DFT results

crystal, symmetry, method, MLIP atomic volume at 300 K with phonon contributions [Å³/atom], measured
Mg2Ti2NbN5, I41/a, "a learned potential, at 300 K with vibrations, on a structure that the potential relaxed and DFT didn't", 9.94, -
monoclinic FePO4, -, "a learned potential, at 300 K with vibrations, on a structure that the potential relaxed and DFT didn't", 13.75, "volume = 13.69 Å³/atom (295 K, diffraction)"
NiZnGe, "F-43m, no. 216", "a learned potential, at 300 K with vibrations, on a structure that the potential relaxed and DFT didn't", 14.84, -
TaPO2N2, "I4_1md, no. 109", "a learned potential, at 300 K with vibrations, on a structure that the potential relaxed and DFT didn't", 10.18, -
AgGaI4, "I-4, no. 82", "a learned potential, at 300 K with vibrations, on a structure that the potential relaxed and DFT didn't", 38.70, -
NaAlS2, "R-3m, no. 166", "a learned potential, at 300 K with vibrations, on a structure that the potential relaxed and DFT didn't", 17.89, -
Li3DyS3, "Pm, no. 6", "a learned potential, at 300 K with vibrations, on a structure that the potential relaxed and DFT didn't", 19.54, -
CdMnOF2, Cc, "a learned potential, at 300 K with vibrations, on a structure that the potential relaxed and DFT didn't", 13.65, -
Tl2TeSe4, "Pmn2_1, no. 31", "a learned potential, at 300 K with vibrations, on a structure that the potential relaxed and DFT didn't", 29.41, -
Cs4HgBi2, "R-3m, no. 166", "a learned potential, at 300 K with vibrations, on a structure that the potential relaxed and DFT didn't", 55.93, -